Calculated properties

compound  symmetry  system  measured  method  remark  calculated electronic band gap [eV]
YAl<sub>3</sub>InN<sub>5</sub>  Imm2  -  -  DFT-PBE  -  1.45
VCo2NiSi2  Pmn21  at 6 GPa  -  DFT-PBE  -  0.00
vacancy-ordered double perovskite Cs<sub>2</sub>HfCl<sub>6</sub>  -  at the lattice parameters of Cs<sub>2</sub>GeCl<sub>6</sub>  unstrained Cs2HfCl6 (Fm-3m): optical gap = 5.6 eV (powder, photoluminescence excitation maximum of the intrinsic 375 nm emission)  DFT (r2SCAN)  -  4.67
ordered ZnS<sub>0.5</sub>Se<sub>0.5</sub>  R3m  -  -  GW (G0W0 from PBE)  -  2.67
LiAlO<sub>2</sub>  R-3m  -  -  DFT-PBE  -  3.92
Sc3Ga5BAl3N12  P31m  -3% biaxial strain in the (10-10) plane  -  PBE0  -  4.18
SnGe<sub>13</sub>  Cm  -2% equibiaxial strain in (010)  -  PBE0  -  0.77
Nb<sub>3</sub>Mn<sub>8</sub>Al  P3m1  -2% equibiaxial strain in (0001)  -  DFT-PBE  -  0.00
OsIrS<sub>4</sub>  P2/m  at 1 GPa  -  DFT (LDA)  -  0.00
ZnSiN2  P3m1  +1.5% biaxial strain in the (0001) plane  -  GW (G0W0 from PBE)  -  1.79
W<sub>2</sub>Ti  I4/mmm  -  -  DFT-PBEsol  -  0.00
zinc-blende AlAs  F-43m  -  band gap = 2.15 eV (zinc blende, 300 K, indirect)  HSE06@PBE  -  2.14
hcp Cd  P6<sub>3</sub>/mmc  -  band gap = 0 eV (a metal, no gap)  r2SCAN+D3(BJ)  -  0.00
gamma-TiAl  P4/mmm  [100] axis strained by +2%, remaining dimensions unchanged  unstrained TiAl (phase not stated): band gap = 0 eV (metallic, no gap)  DFT-PBEsol  -  0.00
ordered SnS<sub>1.5</sub>Se<sub>0.5</sub>  P3m1  +2% equibiaxial strain in (0001)  -  PBE0@PBE  -  2.21
Al<sub>4</sub>Sb<sub>3</sub>Bi  Cm  -  -  LAK  -  1.22
MgCdZn2S4  Pm  +1.5% biaxial strain in the (001) plane  -  HSE06@PBE  -  2.85
Sn2CSiO8  C2  -  -  HSE06@PBE  -  4.20
RbSrClI<sub>2</sub>  P4/mmm  at 4 GPa  -  revPBE  -  4.02
ordered Ga<sub>0.5</sub>Al<sub>0.5</sub>N  P3m1  -  -  DFT (r2SCAN)  -  3.27
Y<sub>3</sub>Sc<sub>2</sub>InAs<sub>6</sub>  P3m1  -  -  hybrid DFT (HSE06)  -  0.00
PbSO<sub>4</sub>  Pmn2<sub>1</sub>  -  -  rSCAN  -  4.48
Rb<sub>2</sub>GeSe<sub>3</sub>  C2/m  ε<sub>biax</sub> = +3% in the (001) plane, all other strains zero  -  PBE0@PBE  -  3.21
BaZnO<sub>2</sub>  P3<sub>1</sub>21  -  -  GLLB-SC  -  4.58
ordered Mg<sub>0.25</sub>Cd<sub>0.25</sub>Zn<sub>0.5</sub>O  Amm2  -1.2% equibiaxial strain in (001)  -  HSE06@PBE  -  2.23
PtCuAl<sub>4</sub>  I422  -  -  RPBE  -  0.00
ordered CuIn<sub>0.5</sub>Ga<sub>0.5</sub>Se<sub>2</sub>  I-4  -  -  PW91  -  0.00
KAgI<sub>2</sub>  P-3m1  -  -  DFT (LDA)  -  2.30
Hf<sub>4</sub>AlN<sub>3</sub>  P6<sub>3</sub>/mmc  -0.5% equibiaxial strain in (0001)  -  DFT-PBEsol  -  0.00
zinc-blende InSb  F-43m  -0.5% uniaxial strain along [111]  unstrained InSb (sphalerite, F-43m): band gap = 0.18 eV (at Γ)  r2SCAN+rVV10  doubtful: the gap is so narrow that the bands may be crossed or inverted  0.08
ordered Cd<sub>0.5</sub>Hg<sub>0.5</sub>S  R3m  ε<sub>biax</sub> = +2.4% in the (0001) plane, all other strains zero  -  DFT (r2SCAN)  -  0.39
Ni<sub>4</sub>CdGe  P-6m2  -  -  DFT-PBE  -  0.00